First-principles data

PET-OMAD-S (machine-learned potential) run on CaHgF4 in P4/mmm finished: cell volume per atom = 13.7 Å3/atom
PET-OMAD-S (machine-learned potential) run on defect chalcopyrite zinc gallium telluride in I-4 finished: elastic modulus C44 = 27.88 GPa, max. Γ phonon freq. (computed cell) = 212.6 cm^-1, ν_H = 0.239, v_L (polycrystal) = 3.245 km/s, shear sound speed (polycrystalline) = 1.900 km/s, Debye temperature (elastic) = 202.9 K
rSCAN run on trigonal barium silicide in P-3m1, +2.4% uniaxial strain parallel to [0001] finished: computed band-gap energy = 0.00 eV [experiment: unstrained BaSi2 (Pnma): band gap 1.3 eV]
hybrid DFT (HSE06) run on LiCu6In in P-6m2 finished: softest optical mode frequency at q = 0 (negative if unstable) = 80.45 cm^-1
PET-OMat-S (machine-learned potential) run on LuNi4Al in F-43m finished: shear modulus (VRH average) = 57.13 GPa, Young's modulus (Voigt–Reuss–Hill average) = 151.9 GPa, elastic modulus C11 = 208.4 GPa, elastic modulus C12 = 118.8 GPa, elastic modulus C44 = 67.26 GPa, ν_H = 0.330
DFT-PBEsol run on Sc2MoAl2Ga in C2/m, applied [010]–[100] shear of +3.6% (remark: without LO-TO splitting) finished: highest phonon wavenumber at q = 0 (without LO–TO splitting) = 436 cm^-1
hybrid DFT (HSE06) run on CsRbMgSe2 in I-4m2 finished: ρ = 3.467 g cm⁻³, mean distance to the closest neighbouring atom = 3.224 Å, a-axis lattice constant = 4.993 Å, lattice parameter c = 15.39 Å, ⟨d_NN⟩ (Rb site, 4-fold coordination) = 2.990 Å
PET-OMat-S (machine-learned potential) run on Sn7Ge in I-42m finished: ΔH_f = 0.06 eV atom⁻¹
DFT-PBEsol run on SrH2PbO2BrCl in Cm, +3% axial strain along [100] at fixed cross-section (remark: without LO-TO splitting) finished: highest phonon wavenumber at q = 0 (without LO–TO splitting) = 3613 cm^-1
DD-PBE0+SOC run on brownmillerite barium indium oxide finished: computed band-gap energy = 2.82 eV [experiment: optical gap 2.94 eV (at an unstated temperature, by diffuse reflectance spectroscopy, on a polycrystal)]
hybrid DFT (HSE06) run on In2Ga2P3Sb in R3m finished: cell volume per atom = 25.1 Å3/atom
PET-OMAD-S (machine-learned potential) run on Hg3SeTe2 in I-4m2, -0.75% uniaxial strain parallel to [100] finished: cell volume per atom = 32.6 Å3/atom